Simulation summary

4H-SiC in P63mc, #186 (-3% (0001) biaxial strain) was studied in GGA-PBEsol, where its static dielectric constant equals 10.4. Experiment gives unstrained SiC (4H, P63mc) a static permittivity of 9.7 (300 K).
Within r²SCAN, orthorhombic O4 Sc1 Ta1 in Cmmm, #65 is found to have a density of 6.714 g/cm³, a mean distance to the nearest neighbour of 2.000 Å, a lattice constant a of 6.675 Å, a lattice constant b of 6.870 Å, a lattice constant c of 3.127 Å and a mean distance from the Sc site to its 6 nearest neighbours of 2.108 Å.
orthorhombic Fe2 O4 Si1 in Fmm2, #42 (strained +4.5% in shear between [010] and [100]) was studied in LDA, where its largest spin moment on one atom equals 3.240 μB, its energy relative to the unstrained cell equals -5.112 meV/atom and its shear stress equals 0.078 GPa. Experimentally, unstrained Fe2 O4 Si1 (olivine, Pnma) has an ordered moment of 4.27 μB (for Fe, 40 K, neutron powder diffraction).
Within MACE-MPA-0 (machine-learned potential), WSiO4 in I-4m2 is found to have a volume of 11.6 Å³ per atom.
trigonal C4 Hf1 Nb1 Si2 in P3m1, #156 (-1.5% uniaxial strain parallel to [0001]) was studied in PET-MAD-S 1.6 (machine-learned potential), where its energy relative to the unstrained cell equals 1.992 meV/atom and its uniaxial stress, positive in tension equals -3.190 GPa.
B19 TiAu in Pmma was studied in LAK, where its density of states within about 0.2 eV of the Fermi level equals 0.712 states/eV per atom, its mean Fermi velocity equals 3.691 10⁵ m/s, its spin polarisation near the Fermi level equals 7.00 % and its largest spin moment on one atom equals 0.938 μB. Experiment gives TiAu (Pmma) an ordered moment of 0.15 μB (for Ti, at 2 K, by neutron diffraction, on a polycrystal).
orthorhombic Al1 In1 N2 in Pmn21, #31 was studied in MACE-MPA-0 (machine-learned potential) (remark: without LO-TO splitting), where its highest zone-center phonon frequency equals 702 cm⁻¹.
Within GGA-PBEsol, monoclinic Hf1 Se8 Ti2 V1 in P2/m, #10 is found to have a volume of 21.0 Å³ per atom.
orthorhombic B5 In1 N6 in Amm2, #38 was studied in GFN1-xTB (tight binding) (remark: doubtful: it relaxed to a cell whose proportions differ from the given one's by over 8%; without LO-TO splitting), where its highest zone-center phonon frequency equals 1563 cm⁻¹.
Within revTPSS, tetragonal Ba2 F3 N3 Zr2 in P4mm, #99 (remark: doubtful: the k-mesh, or the interpolation on it, may be too coarse) is found to have a density of states within about 0.2 eV of the Fermi level of 0.132 states/eV per atom.
Mn3Co6Ga2Sn in P-3m1 (-2.4% uniaxial strain along [0001]) was studied in GGA-PBEsol (remark: doubtful: the average over energy may be far from the value at the Fermi level itself, and can even change the other way), where its spin polarisation near the Fermi level equals 57.81 %.
Within GGA-PBEsol, hexagonal Al3 As8 V3 in P-6, #174 is found to have a density of 4.115 g/cm³, a mean distance to the nearest neighbour of 2.389 Å, a lattice constant a of 10.04 Å, a lattice constant c of 3.850 Å and a mean distance from the As site to its 3 nearest neighbours of 2.437 Å.
Within PET-OMat-S (machine-learned potential), trigonal Ba1 In4 P4 Sr1 in P-3m1, #164 is found to have a formation energy of -0.60 eV per atom.
orthorhombic N2 V1 W1 in Imm2, #44 (+2.4% strain along the [001] axis, no transverse cell relaxation) was studied in r2SCAN+rVV10, where its density of states within about 0.2 eV of the Fermi level equals 0.539 states/eV per atom and its mean Fermi velocity equals 3.724 10⁵ m/s.
Within SevenNet-l3i5 (machine-learned potential), monoclinic S4 Sn1 Ti1 in Pc, #7 (remark: without LO-TO splitting) is found to have a highest zone-center phonon frequency of 322 cm⁻¹.
Within GGA-PBEsol, rhombohedral Li8 O6 V1 in R-3, #148 (+2.25% (0001) biaxial strain) is found to have a lattice constant a of 5.432 Å, a lattice constant c of 14.58 Å, a density of 2.707 g/cm³, a mean distance to the nearest neighbour of 1.935 Å, a shortest distance from Li to its first shell of neighbours of 1.901 Å and a longest distance from Li to its first shell of neighbours of 2.476 Å.
CoAg in P-6m2 was studied in GGA-PBE, where its lattice constant a equals 2.709 Å, its lattice constant c equals 4.593 Å, its density equals 9.489 g/cm³ and its mean distance to the nearest neighbour equals 2.709 Å.
Within WC, rhombohedral Li8 O6 Pb1 in R-3, #148 is found to have a calculated smallest direct gap of 2.631 eV.
orthorhombic Ge1 Mo1 Si1 in Cmcm, #63 (ε_biax = +2% in the (010) plane, all other strains zero) was studied in PET-MAD-S 1.6 (machine-learned potential), where its energy relative to the unstrained cell equals 15.76 meV/atom and its mean in-plane stress, positive in tension equals 8.681 GPa.
orthorhombic O6 Pb2 Ti1 Zr1 in Pmm2, #25 was studied in MACE-MPA-0+D3(BJ) (machine-learned potential), where its lowest optical phonon at the zone centre (negative if imaginary) equals 18.18 cm⁻¹.
Within revTPSS, rutile VO2 in P42/mnm is found to have a density of states within about 0.2 eV of the Fermi level of 0.856 states/eV per atom.
tetragonal Cd1 Ge2 O4 Sn1 in I4mm, #107 (lattice parameters set to MgSnGe2O4 values) was studied in HSE, where its calculated smallest direct gap equals 1.490 eV.
Ba2HgIn2O6 in R-3m was studied in MACE-MPA-0 (machine-learned potential), where its lowest optical phonon at the zone centre (negative if imaginary) equals -138.4 cm⁻¹.
Within PET-OMat-S (machine-learned potential), tetragonal Ga3 Ge2 in P4/mbm, #127 (remark: doubtful: it relaxed to a cell whose proportions differ from the given one's by over 8%) is found to have a formation energy of 0.15 eV per atom.
rhombohedral Li3 O8 Pd1 Ru3 in R-3m, #166 was studied in r²SCAN, where its volume equals 10.1 Å³ per atom.
Within LDA, B2 CoAl in Pm-3m (at 20 GPa) (remark: without LO-TO splitting) is found to have a highest zone-center phonon frequency of 398 cm⁻¹.
monoclinic Al1 O3 Y1 in Cc, #9 was studied in WC, where its calculated band gap equals 3.81 eV.
Within GGA-PBE, HfTiV2O8 in P2 (+0.8% biaxial strain in the (001) plane) is found to have a density of states within about 0.4 eV of the Fermi level of 0.380 states/eV per atom, a spin polarisation near the Fermi level of 97.77 %, a largest spin moment on one atom of 1.074 μB, an energy relative to the unstrained cell of 1.124 meV/atom and a mean in-plane stress, positive in tension of 2.051 GPa.
hexagonal W in P63/mmc, #194 was studied in GGA-PBE (remark: doubtful: the cell is unstable against strain in DFT), where its elastic constant C11 equals 30.24 GPa, its elastic constant C12 equals 744.1 GPa, its elastic constant C13 equals 142.7 GPa, its elastic constant C33 equals 443.4 GPa and its elastic constant C44 equals -44.86 GPa.
trigonal Cu2 Ru4 Ta3 Ti3 in P-3m1, #164 (+1.2% (0001) biaxial strain) was studied in r²SCAN, where its volume equals 15.1 Å³ per atom.
orthorhombic PtSi in Pnma, #62 (P = 6 GPa) was studied in GGA-PBEsol, where its lattice constant a equals 5.530 Å, its lattice constant b equals 3.570 Å, its lattice constant c equals 5.865 Å, its density equals 12.80 g/cm³, its mean distance to the nearest neighbour equals 2.412 Å and its shortest distance from Si to its first shell of neighbours equals 2.412 Å. Experimentally, PtSi (MnP type, Pnma) at ambient pressure has a density of 12.4 g/cm³. Experimentally, PtSi (Pnma) has a = 5.577, b = 3.587, c = 5.916 Å (diffraction, on the paper's own axes).
triclinic As3 In7 P1 Sb3 in P1, #1 was studied in GGA-PBEsol (remark: doubtful: it includes the strain energy of another functional's geometry), where its formation energy equals -0.12 eV per atom.